Simulation summary

Cl substituting for Te (site 2 of 2) in Zn5STe4 (Cm) (1 in 12) was studied in hybrid DFT (HSE06), where its calculated widest gap in the density of states around E$_{F}$ equals 1.829 eV and its calculated E$_{LUMO}$ − E$_{HOMO}$ equals 0.000 eV. A platinum-on-tin substitution in ordered chalcopyrite zinc tin phosphide (1 of 10 replaced) was studied in hybrid DFT (HSE06), where its calculated widest gap in the density of states around E$_{F}$ equals 0.472 eV and its calculated E$_{LUMO}$ − E$_{HOMO}$ equals 0.000 eV. As measured, undoped ZnSnP2 (chalcopyrite, I-42d) has a band gap of 1.66 eV (at Γ). AlIn$_{2}$As$_{3}$ (C2) was studied in LAK, where its calculated widest gap in the density of states around E$_{F}$ equals 1.282 eV and its calculated E$_{LUMO}$ − E$_{HOMO}$ equals 1.282 eV. Within hybrid DFT (HSE06), a phosphorus-on-germanium substitution in Y$_{2}$GeO$_{5}$ (yttrium oxyorthogermanate) (C2/c) (1 of 4 replaced) is found to have a calculated widest gap in the density of states around E$_{F}$ of 5.689 eV and a calculated E$_{LUMO}$ − E$_{HOMO}$ of 0.000 eV. A neutral vacancy on the antimony sublattice in tetragonal sodium thioantimonate (periodic cell with 32 atoms) was studied in DFT (LDA) (remark: doubtful), where its calculated widest gap in the density of states around E$_{F}$ equals 0.561 eV. LuCd17S18 (R3m) was studied in hybrid DFT (HSE06), where its calculated widest gap in the density of states around E$_{F}$ equals 2.183 eV and its calculated E$_{LUMO}$ − E$_{HOMO}$ equals 0.000 eV. A copper-on-zinc substitution (next to 4 Te) in Zn$_{2}$HgSTe$_{2}$ (P3m1) (1 of 8 replaced) was studied in hybrid DFT (HSE06), where its calculated widest gap in the density of states around E$_{F}$ equals 0.484 eV and its calculated E$_{LUMO}$ − E$_{HOMO}$ equals 0.000 eV. Within r2SCAN+rVV10, Mg$_{3}$BN$_{3}$ (magnesium boron nitride) (P4/mmm) is found to have a calculated widest gap in the density of states around E$_{F}$ of 0.605 eV and a calculated E$_{LUMO}$ − E$_{HOMO}$ of 0.605 eV. Fe substituting for Al in AgAlTe2 (I-42d) (10% Fe) was studied in B3PW91, where its calculated widest gap in the density of states around E$_{F}$ equals 1.700 eV, its calculated E$_{LUMO}$ − E$_{HOMO}$ equals 1.700 eV, its total magnetic moment per cell equals 5 Bohr magnetons and its maximum local spin moment equals 3.615 Bohr magnetons. Experiment gives undoped AgAlTe2 (I-42d) a band gap of 2.35 eV. A neutral scandium-on-aluminum antisite in AlInSc$_{4}$N$_{6}$ (Pmm2) (periodic cell with 48 atoms) was studied in DFT (r2SCAN), where its calculated widest gap in the density of states around E$_{F}$ equals 0.980 eV and its calculated E$_{LUMO}$ − E$_{HOMO}$ equals 0.980 eV. Within DFT (r2SCAN), a zinc-on-copper substitution in CuAlCl$_{4}$ (copper(I) tetrachloroaluminate) (I-4) (12.5% Zn doping) is found to have a calculated widest gap in the density of states around E$_{F}$ of 1.175 eV and a calculated E$_{LUMO}$ − E$_{HOMO}$ of 0.942 eV. Experiment gives undoped CuAlCl4 (P-42c) an optical gap of 4.3 eV (powder, diffuse reflectance edge). Within revM06, a chlorine-on-oxygen substitution in ZnIrBa$_{2}$O$_{6}$ (Fm-3m) (1 of 18 replaced) (remark: not the ground state; doubtful: the moment doesn't fit the electron count, so bands are partly filled on this k-mesh) is found to have a calculated widest gap in the density of states around E$_{F}$ of 0.255 eV, a calculated E$_{LUMO}$ − E$_{HOMO}$ of 0.000 eV, a total magnetic moment per cell of 7.5 Bohr magnetons and a maximum local spin moment of 1.752 Bohr magnetons.